{"formula": "tetragonal BiRh4Sn3Sr2", "sg": "P-4m2", "xc": "LDA", "average DOS within approximately ±0.4 eV of the Fermi level [states/eV per atom]": 0.616}
{"formula": "monoclinic BiInPd2Sb", "sg": "C2/m", "xc": "r²SCAN", "mean atomic volume [A^3/atom]": 22.7}
{"formula": "tetragonal CuTa5W4", "sg": "P4/mmm", "case": "(110) surface plane, slab thickness = 9.1 Å", "xc": "r²SCAN", "E_surf [J/m²]": 2.90}
{"formula": "L1₂-ordered AgPt3", "case": "(311) surface plane, slab thickness = 5.9 Å", "xc": "r²SCAN", "E_surf [J/m²]": 1.79}
{"formula": "MAX-phase CGaMo2", "case": "(10-10) surface plane, slab thickness = 13.1 Å", "xc": "PET-MAD-S 1.6 (machine-learned potential)", "E_surf [J/m²]": 2.54}
{"formula": "cubic RhSc2Zn", "sg": "Fm-3m", "case": "neutral Sc_Zn, 32-site supercell, all Δμ = 0 relative to the elemental phases", "xc": "HSE", "remark": "doubtful: it includes the strain energy of another functional's geometry", "formation enthalpy [eV]": 1.71}
{"formula": "tetragonal AlCuNi2", "sg": "I4/mmm", "case": "(100) surface plane, slab thickness = 9.3 Å", "xc": "mBEEF", "remark": "doubtful: it includes the strain energy of another functional's geometry", "E_surf [J/m²]": 2.12}
{"formula": "Ag2SnSSe2", "sg": "Cm", "case": "Hg substituting for Ag, 1 in 12", "xc": "r²SCAN+SOC", "remark": "doubtful: it includes the strain energy of another functional's geometry", "ΔE_sub [eV]": 0.45}
{"formula": "tetragonal Ni6SbTe2", "sg": "I4mm", "case": "Se_Te (8-fold site), on 1 of 8 sublattice sites", "xc": "HSE", "average DOS within approximately ±0.4 eV of the Fermi level [states/eV per atom]": 0.415}
{"formula": "monoclinic Pt4Si4Ti3Zr", "sg": "Pm", "case": "neutral Zr_Pt (site 2 of 4), 24-site supercell, all Δμ = 0 relative to the elemental phases", "xc": "r²SCAN", "formation enthalpy [eV]": 2.74}
{"formula": "monoclinic GeO3Sn", "sg": "P21/c", "case": "Sb_Ge, on 1 of 8 sublattice sites", "xc": "HLE16", "largest local magnetic moment (spin contribution) [μ_B]": 0.181}
{"formula": "MnNi5Zn6", "sg": "Immm", "xc": "PET-OMat-S (machine-learned potential)", "bulk elastic modulus [GPa]": 133}
{"formula": "monoclinic CoP2Ru", "sg": "P21/m", "case": "(001) surface plane, slab thickness = 17.3 Å", "xc": "GGA-PBEsol", "E_surf [J/m²]": 1.88}
{"formula": "ilmenite-type zinc tin trioxide", "case": "Nb_Sn, on 1 of 8 sublattice sites", "xc": "r²SCAN+rVV10", "calculated width of the largest electronic gap close to E_F [eV]": 2.309, "calculated highest occupied to lowest unoccupied eigenvalue gap [eV]": 0.000, "expt.": "undoped ZnSnO3 (R-3): band gap = 3.7 eV (powder, optical absorption)"}
{"formula": "BiNbO4", "sg": "Cmc21", "case": "(110) surface, 3.8 Å film", "xc": "HLE17", "E_vac − E_VBM [eV]": 8.39}
{"formula": "triclinic AsGa3PSb", "sg": "P1", "case": "neutral Cu_i, 24-site supercell, all Δμ = 0 relative to the elemental phases", "xc": "HSE", "remark": "doubtful", "formation enthalpy [eV]": 1.90}
{"formula": "YAsSe", "sg": "Pnma", "case": "(010) surface, 9.6 Å film", "xc": "HSE", "remark": "doubtful: it includes the strain energy of another functional's geometry", "E_surf [J/m²]": 1.26}
{"formula": "rhombohedral sodium sulfhydrate", "sg": "R3m", "case": "(11-20) surface plane, slab thickness = 11.1 Å", "xc": "GGA-PBEsol", "E_vac − E_VBM [eV]": 5.47}
{"formula": "Sn4PtS10", "sg": "P-3m1", "case": "neutral Pt-on-Sn antisite (site 2 of 2), 45-atom cell, from the pure elements", "xc": "r²SCAN+D3(BJ)", "formation enthalpy [eV]": -0.04}
{"formula": "tetragonal Cd4MgO5", "sg": "I-4", "case": "(100) surface plane, slab thickness = 7.8 Å", "xc": "HSE03", "CBM depth below vacuum [eV]": 5.09}
{"formula": "trigonal Al4C4SiV7", "sg": "P-3m1", "case": "intermediate pair configuration", "xc": "HSE", "average DOS within approximately ±0.4 eV of the Fermi level [states/eV per atom]": 0.430}
{"formula": "tetragonal Ag2CaSr2", "sg": "P4/mbm", "case": "neutral Ag_Ca, 30-site supercell, all Δμ = 0 relative to the elemental phases", "xc": "SevenNet-0 (machine-learned potential)", "formation enthalpy [eV]": 0.02}
{"formula": "tetragonal AlFe5V4", "sg": "P4/mmm", "case": "(101) surface plane, slab thickness = 11.1 Å", "xc": "GGA-PBEsol", "remark": "doubtful", "largest local magnetic moment (spin contribution) [μ_B]": 1.633}
{"formula": "NaBa2Ni3O6", "sg": "Fmmm", "xc": "HISS", "calculated highest occupied to lowest unoccupied eigenvalue gap [eV]": 2.770, "largest local magnetic moment (spin contribution) [μ_B]": 0.906}
{"formula": "hexagonal AuInY", "sg": "P-62m", "case": "(10-10) surface plane, slab thickness = 13.2 Å", "xc": "HSE", "remark": "doubtful: it includes the strain energy of another functional's geometry", "E_surf [J/m²]": 1.37}
{"formula": "SrPt2In3", "sg": "Cmcm", "xc": "HSE", "remark": "doubtful: it includes the strain energy of another functional's geometry", "heat of formation [eV atom⁻¹]": -0.69}
{"formula": "rhombohedral Ba3O6Sb", "sg": "R-3", "case": "Bi_Sb, on 1 of 4 sublattice sites", "xc": "r²SCAN-L", "average DOS within approximately ±0.4 eV of the Fermi level [states/eV per atom]": 0.869}
{"formula": "MgTe2", "sg": "Pnnm", "case": "(010) surface, 10.6 Å film", "xc": "GGA-PBEsol", "calculated energy gap [eV]": 0.59}
{"formula": "tetragonal MnNi6Zn", "sg": "P4/mmm", "case": "In_Zn, on 1 of 4 sublattice sites", "xc": "SevenNet-l3i5 (machine-learned potential)", "ΔE_sub [eV]": 0.25}
{"formula": "Pb3ZnSTe2Se", "sg": "Pm", "xc": "WC", "mean atomic volume [A^3/atom]": 29.3}
{"formula": "tetragonal As2GdNi4", "sg": "P42/mnm", "xc": "GGA-PBEsol", "heat of formation [eV atom⁻¹]": -0.67}
{"formula": "monoclinic As3Ba", "sg": "P21/c", "case": "(010) surface plane, slab thickness = 11.7 Å", "xc": "LDA", "remark": "doubtful: it includes the strain energy of another functional's geometry", "E_surf [J/m²]": 0.57}